DFT results

## ordered HfSe0.5Te1.5 (P3m1, #156), on the lattice of Mo2SeTe3
PBE+D3(BJ) results
mean distance to the nearest neighbour: 2.764 Å
mean distance from the Hf site to its 6 nearest neighbours: 2.788 Å

## magnesium titanium trioxide (P4mm, #99), at 5 GPa
DFT (LDA) results
calculated smallest direct gap: 3.130 eV
experimental value: MgTiO3 (geikielite, R-3) at ambient pressure: band gap 3.7 eV

## CoFe2O4 (Fd-3m), -3% biaxial strain in the (001) plane
DFT-PBEsol results
net moment: 0.71 μB per atom
experimental value: unstrained CoFe2O4 (spinel, Fd-3m): saturation moment per atom 0.529 μB

## W2MoO9 (P4/mmm, #123)
PET-OMat-S (machine-learned potential) results
lowest optical phonon at the zone centre (negative if imaginary): -319.1 cm⁻¹

## YSc2InN4 (I4/mmm, #139), +6.75% shear strain between [110] and [001]
PET-MAD-S 1.6+D3(BJ) (machine-learned potential) results
lowest optical phonon at the zone centre (negative if imaginary): 154.2 cm⁻¹

## delafossite ScCuO2 (R-3m, #166)
DFT (r2SCAN) results
calculated smallest direct gap: 2.513 eV
experimental value: optical gap 3.88 eV (3-layer polytype, powder, UV-vis absorption spectra)

## ordered Hf0.5Zr0.5TaTe4 (P2/m, #10), +1.2% uniaxial strain along [010]
PBE+D3(BJ) results
volume: 26.9 Å³ per atom

## Y2GeSiO7 (Cm, #8)
HSEsol results
calculated band gap: 6.16 eV

## NiIBr, sheet
DFT-PBE results
remark: doubtful
electron affinity: 4.54 eV

## Ta2NbTiN4 (P3m1, #156)
PET-OMat-S (machine-learned potential) results
volume: 10.5 Å³ per atom

## ScAu2CrO4 (P-3m1, #164)
WC results
net moment: 0.38 μB per atom

## Ag2PbGeSe4 (Ama2, #40)
DFT (r2SCAN) results
mean electron mass: 0.37 electron masses

## copper tungsten sulfide, two-dimensional (2D) nanosheet, +4% biaxial strain in its plane
rev-vdW-DF2 results
ionization potential: 5.87 eV

## TiNb3C2N2 (P3m1, #156), +1% biaxial strain in the (0001) plane
DFT (r2SCAN) results
lattice constant a: 3.027 Å
lattice constant c: 22.53 Å
density: 7.034 g/cm³
mean distance to the nearest neighbour: 2.221 Å
shortest distance from N to its first shell of neighbours: 2.222 Å
longest distance from N to its first shell of neighbours: 2.304 Å

## Pb2SbBr (P3m1, #156)
DFT-PBEsol results
elastic constant C11: 38.36 GPa
elastic constant C12: 18.31 GPa
elastic constant C13: 19.33 GPa
elastic constant C33: 32.78 GPa
elastic constant C44: -3.87 GPa

## CsPbClBr2 (P4/mmm, #123), -4.5% uniaxial strain along [100]
DFT-PBE results
volume: 40.2 Å³ per atom